Simulation summary

Crystal	Space group	System	measured	Functional	Result
rhombohedral Zn3Cr3O8	R-3m, no. 166	-	-	r²SCAN+U	net magnetization 0.6 μB per atom
hexagonal ordered CaMg0.5Cd1.5	P63/mmc, no. 194	-	-	r2SCAN	net magnetization 0.0 μB per atom
Hf2Co3NiSi4	P-4m2	no spin	-	r2SCAN	G 108 GPa; tensile modulus 275 GPa
PbSnAs2	P3m1	-	-	r2SCAN	G 17 GPa; tensile modulus 43 GPa
orthorhombic Nb3N5	Cmcm, no. 63	-	-	r2SCAN	formation energy -1.1 eV atom⁻¹
monoclinic Zn3AsI3	Pm, no. 6	-	-	r²SCAN+rVV10	mean atomic volume 30 Å^3/atom
cubic AcS	Fm-3m, no. 225	-	-	r2SCAN	net magnetization 0.0 μB per atom
LuHf2TaO8	P1	-	-	r2SCAN	density 10.41 g/cc; E_coh per atom 7.60 eV atom⁻¹
tetragonal La2MoO6	I-42m, no. 121	-	-	HSE06	formation energy -2.9 eV atom⁻¹
half-Heusler LuPtSb	F-43m, no. 216	-	-	r2SCAN	density 11.93 g/cc; energy above the lowest-energy combination of other phases -217 meV atom⁻¹; E_coh per atom 5.50 eV atom⁻¹
NdMg2Si2	P4/mmm	-	-	r2SCAN	density 3.95 g/cc; energy above the lowest-energy combination of other phases -6 meV atom⁻¹; DOS(E_F) 0.28 per eV per atom
cubic Sr2AlOsO6	Fm-3m, no. 225	-	-	r2SCAN	density 7.04 g/cc; E_coh per atom 5.86 eV atom⁻¹
Na4Ni2Mn3O10	C2	-	-	PBE	theoretical band-gap energy 0.7 eV
orthorhombic ScCoSi	Pnma, no. 62	-	-	PBE	net magnetization 0.0 μB per atom
tetragonal Sr4Cr2W2O11	I4/mmm, no. 139	-	-	r2SCAN	mean atomic volume 13 Å^3/atom
CaGa2	P63/mmc	-	formation enthalpy = -116 kJ/mol (give or take 0.05, at 298 K, by liquid-gallium solution calorimetry)	r2SCAN	formation energy -0.6 eV atom⁻¹
trigonal titanium disulfide	P-3m1, no. 164	-	volume = 18.96 Å³/atom (diffraction)	PBE	mean atomic volume 22 Å^3/atom
orthorhombic KAs2F7	Imm2, no. 44	-	-	HSE06	theoretical band-gap energy 6.5 eV
A15 Zr3Hg	-	-	-	PBE	net magnetization 0.0 μB per atom
tetragonal Zr2TiTe2	I4/mmm, no. 139	-	-	r²SCAN+D4	mean atomic volume 25 Å^3/atom
monoclinic Ni6Fe3Si3O16	C2, no. 5	-	-	r2SCAN	site magnetic moment (max.) 3.64 Bohr magnetons; saturation magnetization 0.69 T; energy gain of the FM state over the most stable alternative spin configuration -87 meV per magnetic atom
monoclinic Sc3Cl4	P21/m, no. 11	-	-	r2SCAN	density 2.62 g/cc; energy above the lowest-energy combination of other phases 23 meV atom⁻¹; E_coh per atom 4.38 eV atom⁻¹
tetragonal Co2PtS3	P42/mmc, no. 131	-	-	r²SCAN+rVV10 fit to orders	Weiss constant from a fit to ordered spin states -803 K
tetragonal NaSi2BO6	I-4, no. 82	-	-	DD-r²SCANH	difference between the lowest direct and fundamental band gaps (E_dir − E_g) in DD-r2SCANH 0.00 eV
monoclinic Mo2TcO8	C2/m, no. 12	-	-	r²SCAN+rVV10	site magnetic moment (max.) 1.49 Bohr magnetons; saturation magnetization 0.00 T; energy gain of the FM state over the most stable alternative spin configuration -94.2 meV per magnetic atom
tetragonal UNi2P2	I4/mmm, no. 139	-	-	PBEsol	PBEsol energy gap between non-f states at the valency found in the Hubbard-I limit 0.0 eV
orthorhombic Li2FeScO4	Imma, no. 74	-	-	PBEsol+DMFT at 600 K	share of the density of states projected onto magnetic ions at the poorer edge of that gap 42 %
tetragonal Ga2Si9O20	I-4, no. 82	-	-	r2SCAN	mean atomic volume 15 Å^3/atom
cubic Sc4Rh7Ge6	Im-3m, no. 229	compare: mixture	-	LDA against the same mixture	LDA energy relative to the mixture of competing phases -61 meV atom⁻¹
rhombohedral ordered EuSb0.5As0.5	R-3m, no. 166	-	-	r2SCAN	density 6.81 g/cc; energy above the lowest-energy combination of other phases 69 meV atom⁻¹; E_coh per atom 3.64 eV atom⁻¹; DOS(E_F) 1.33 per eV per atom
CsLiMoO4	F-43m	-	-	r²SCAN+rVV10	net magnetization 0.0 μB per atom
EuTa2W2C5	R-3m	-	-	r2SCAN	site magnetic moment (max.) 6.41 Bohr magnetons; saturation magnetization 0.65 T; absolute DOS spin polarization at E_F 17 %; energy gain of the FM state over the most stable alternative spin configuration 9 meV per magnetic atom